Calculated properties

Task: estimate the DFT (PBE) result for C3Nb2SiTa2 (space group R3m).
Answer: average DOS within approximately ±0.2 eV of the Fermi level 0.542 states/eV per atom

Task: estimate the DFT (r2SCAN) result for the niobium tungsten oxide NbWO5 (space group I4mm) (6 GPa).
Answer: volume 17.6 A^3/atom

Task: estimate the DFT (PBEsol) result for F2KPPb2 (space group P-6m2) (2 GPa).
Answer: volume 21.1 A^3/atom

Q: What does DFT (PBE) give for the indium vanadium oxide InVO3 (space group Pnma) (with the lattice vectors of InCrO3)?
A: The average DOS within approximately ±0.4 eV of the Fermi level is 0.480 states/eV per atom, the DOS spin polarization near EF is 95.45 % and the highest spin moment of any atom is 1.779 μB.

Task: estimate the PBEsol+SOC result for a sheet of ordered ReS1.5Se0.5 (remark: doubtful).
Answer: work function 4.32 eV

Task: estimate the rVV10 result for CdSeSiTe2 (space group R3m) (-1.2% (0001) biaxial strain).
Answer: length of lattice vector a 3.851 Å, c-axis length 31.29 Å, volumetric mass density 5.883 g/cc, mean nearest-neighbour distance 2.808 Å, smallest first-neighbour distance of selenium 2.747 Å and longest Se bond length in the first coordination shell 2.919 Å

Task: estimate the PET-OMat-S+D3(BJ) (machine-learned potential) result for Zr2Sn2S7Se (space group P3m1) (at 1 GPa).
Answer: volume 22.1 A^3/atom

Q: What does r2SCAN+D3(BJ) give for the lead tin arsenide PbSnAs2 (space group R3m) (remark: doubtful)?
A: The average electron effective mass is 0.38 mₑ.

Q: What does r2SCAN+D3(BJ)-ATM give for the barium strontium titanium oxide BaSrTi2O6 (space group R3m) (+2% (0001) biaxial strain)?
A: The lowest zone-center optical phonon frequency (negative if imaginary) is 90.51 cm^-1, the direction-averaged optical dielectric constant is 5.270, the static refractive index n(0) averaged over directions is 2.296 and the ne − no is -0.111.
When Ba0.5Sr0.5TiO3 (alloy, Pm-3m) is measured, the electronic permittivity is 5.37 (298 K, square of refractive index, film deposited at 0% OMR, refractive index squared). When Ba0.5Sr0.5TiO3 (alloy, perovskite, Pm-3m) is measured, the refractive index is 2.19 (film, at 850 nm, average over 800-900 nm, Swanepoel envelope).

Task: estimate the PBE+D3(BJ) result for CuPS2 (space group Pnma).
Answer: enthalpy of formation -0.19 eV/atom

Q: What does DFT (LDA) give for the aluminum oxide Al2O3 (space group R-3)?
A: The volume is 8.8 A^3/atom.
In the lab, Al2O3 (R-3c) shows a volume of 8.47 Å³/atom (300 K, diffraction).

Task: estimate the SevenNet-0 (machine-learned potential) result for C2N5Ti7 (space group C2/m) (ordered C2/m structure with 43% unlike-atom pairs).
Answer: volume 9.7 A^3/atom